## cubic disilver oxide(111) slab, d_slab = 8.1 Å
PET-OMAD-S (machine-learned potential) results
surface energy: 0.56 J/m2

## GaAl₅P₂As₄ in No. 8
PBE results
static dielectric constant: 11.8

## Sc₂AlN₃(010) slab in No. 15, d_slab = 9.3 Å
PET-OMat-S (machine-learned potential) results
surface energy: 2.35 J/m2

## Ga4TeSe3 in P3m1, neutral Se vacancy (site 3 of 3), 32-atom cell, from the pure elements
PET-OMAD-S+D3(BJ) (machine-learned potential) results
formation energy: 2.93 eV

## ordered Sc₀.₆In₀.₄N in No. 166, Cd at the In position (Cd(In)), on 1 of 6 sublattice sites
r2SCAN results
substitution energy: 1.79 eV

## rock-salt zirconium(IV) carbide
PBEsol results
lattice constant a: 4.669 Å
density: 6.739 g/cm³
mean distance to the nearest neighbour: 2.334 Å
mean distance from C to its 6 nearest neighbours: 2.334 Å
experiment: a = 4.689 Å (NaCl type), density 6.56 g/cm³ (cubic, theoretical density)

## ordered Ga₀.₅Al₀.₅N in No. 123, neutral missing N atom (v(N)) (next to 4 Al and 2 Ga), +0.8% biaxial strain in the (001) plane, 32-atom supercell
PBEsol results
mean outward shift of the defect site's first shell of neighbours: 0.026 Å
largest shift of a host atom: 0.131 Å

## Hf₈C₅ in No. 166, Ta at the Hf position (Ta(Hf)) (3-fold site), doped with 12.5% tantalum
r2SCAN results
remark: doubtful: the average over energy may be far from the value at the Fermi level itself, and can even change the other way
density of states within about 0.4 eV of the Fermi level: 0.305 states/eV per atom

## ordered RuP₀.₅As₀.₅(010) slab in No. 31, d_slab = 11.2 Å
PBEsol results
calculated band gap: 0.00 eV

## ordered HfGe₀.₅Si₁.₅(100) slab in No. 5, d_slab = 8.8 Å
r2SCAN results
calculated band gap: 0.00 eV

## TaNbAsP in No. 156
PBE results
density of states within about 0.2 eV of the Fermi level: 0.193 states/eV per atom
shear modulus (Hill average): 112.4 GPa
Young's modulus (Hill average): 278.9 GPa
elastic constant C11: 257.9 GPa
elastic constant C12: 101.9 GPa
elastic constant C13: 141.3 GPa

## Cu₆GaSn in No. 187, Hg at the Ga position (Hg(Ga)), on 1 of 6 sublattice sites
r2SCAN+rVV10 results
density of states within about 0.4 eV of the Fermi level: 0.273 states/eV per atom

## Pt₄NiPdSi₃ in No. 6
PBE results
volume: 14.2 Å³/atom

## rock-salt tantalum(IV) carbide
PBE results
lattice constant a: 4.476 Å
density: 14.29 g/cm³
mean distance to the nearest neighbour: 2.238 Å
mean distance from Ta to its 6 nearest neighbours: 2.238 Å
experiment: a = 4.455 Å, density 14.5 g/cm³ (NaCl type, X-ray density)

## TiMoCo(010) slab in No. 46, d_slab = 11.7 Å
RPBE results
work function: 3.52 eV

## ZB gallium monoarsenide(110) slab, d_slab = 4.0 Å
PBE results
electron affinity: 3.67 eV
experiment: electron affinity 4.07 eV (single crystal, (110) face, photoelectric threshold minus gap)

## PdSeS(001) slab in No. 14, d_slab = 8.5 Å
PBEsol results
work function: 4.90 eV

## Al6PSb2As3 in Pm
mBJ results
hole mass (harmonic mean over directions): 0.304 m_e

## Ti5SnN6 in C2/m, neutral N vacancy (next to 2 Sn and 4 Ti), 24-atom cell
PBE results
density of states within about 0.4 eV of the Fermi level: 0.469 states/eV per atom

## SnSeS(110) slab in No. 74, d_slab = 8.0 Å
r2SCAN results
ionization energy: 6.05 eV

## AuCuSn₂ in No. 187, neutral missing Sn atom (v(Sn)) (next to 6 Au), supercell of 32 atoms
PBE results
density of states within about 0.4 eV of the Fermi level: 0.345 states/eV per atom

## 3R-niobium(IV) selenide, 2D form, 1 layer thick
PBE+D3(BJ) results
work function: 5.51 eV
experiment: NbSe2 (P63/mmc): work function 5.9 eV

## Pb₄SnSe₅ in No. 12, In at the Pb position (In(Pb)) (site 1 of 2), on 1 of 12 sublattice sites
PBEsol results
substitution energy: 0.44 eV

## TiPtSi(001) slab in No. 62, d_slab = 14.7 Å
LDA results
remark: doubtful: it includes the strain energy of another functional's geometry
surface energy: 2.84 J/m2

## GeSb₂Te₄ (GST-124) in No. 160, 2D form, 2-layer
r2SCAN results
remark: doubtful
electron affinity: 5.08 eV

## NaMo₃Se₃ in No. 176
SevenNet-0+D3(BJ) (machine-learned potential) results
formation energy: -0.69 eV/atom

## PbCd₂S₃(100) slab in No. 44, d_slab = 6.3 Å
PBE results
electron affinity: 3.48 eV

## ordered Ga₀.₅Al₀.₅As in No. 8
HSE06 results
calculated band gap: 2.02 eV

## Li₂PdIn in No. 216
PW91 results
calculated band gap: 0.00 eV

## Al3GaO6 in R3
PBEsol results
density: 4.635 g/cm³
mean distance to the nearest neighbour: 1.873 Å
lattice constant a: 4.831 Å
lattice constant c: 13.12 Å
mean distance from Al to its 6 nearest neighbours: 1.921 Å

## ordered Mg₀.₅Cd₀.₅S in No. 160
PBEsol results
calculated smallest direct gap: 1.832 eV

## ordered AgBr₀.₇₅Cl₀.₂₅ in No. 221
PET-OMAD-S (machine-learned potential) results
bulk modulus: 51 GPa